How well do first-principles methods describe CaC2 (I4/mmm)?

Lattice constant a: measured: 3.87 Å (C11 tetragonal); 3.88 Å (C11) | calculated: r2SCAN0 3.869 Å; BEEF-vdW 3.921 Å; rev-vdW-DF2 3.84 Å; BLYP 3.959 Å; revTPSS 3.862 Å; OFR2 3.821 Å; r²SCAN 3.866 Å; PBEsol 3.82 Å; HSE06+D3 3.818 Å; LDA 3.758 Å; PBE 3.888 Å; PBE0 3.878 Å; HSE06 3.878 Å; r2SCAN+rVV10 3.845 Å
Formation energy: measured: -62 kJ/mol, or -0.214 eV/atom (formation enthalpy, tetragonal); -59.8 kJ/mol, or -0.207 eV/atom (formation enthalpy, C11, 298 K); -14.2 kcal/mol, or -0.205 eV/atom (formation enthalpy, 298 K) | calculated: r²SCAN -0.139 eV/atom; LDA 0.08 eV/atom; HSE06+D3 -0.043 eV/atom; HSE06 -0.014 eV/atom; rev-vdW-DF2 -0.081 eV/atom; BLYP -0.205 eV/atom; PBE 0.013 eV/atom; B3LYP -0.232 eV/atom; PET-OMat-S (machine-learned potential) -0.076 eV/atom; revPBE+D3 -0.017 eV/atom; PBE0 -0.033 eV/atom; vdW-DF3-opt2 -0.073 eV/atom; r2SCANh -0.141 eV/atom; optB88-vdW -0.174 eV/atom
Highest zone-center phonon (calculated without LO-TO splitting): measured: 1858 cm⁻¹ (Raman); 1864 cm⁻¹ (powder, Raman at room temperature); 1860 cm⁻¹ (powder) | calculated: PET-OMAD-S (machine-learned potential) 1856 cm⁻¹; r²SCAN 1910 cm⁻¹; PBEsol 1862 cm⁻¹
Bulk modulus: measured: 62 GPa (CaC2-I, tetragonal, powder, in situ high-pressure XRD) | calculated: MACE-MPA-0 (machine-learned potential) 64.76 GPa
Density: measured: 2.22 g/cm³ (C11 tetragonal); 2.2 g/cm³ (298 K) | calculated: r²SCAN 2.23 g/cm³; PBEsol 2.293 g/cm³; r2SCAN+rVV10 2.26 g/cm³
Lattice constant c: measured: 6.38 Å (C11) | calculated: PBE0 6.384 Å; rVV10 6.384 Å; PBEsol 6.338 Å; PBE+D3 6.353 Å; LDA 6.277 Å; r²SCAN 6.393 Å; HSE06+D3 6.34 Å; optB86b-vdW 6.367 Å; HSE06 6.38 Å; BLYP 6.418 Å; vdW-DF3-opt2 6.356 Å; r2SCANh 6.391 Å; PBE 6.387 Å; revTPSS 6.4 Å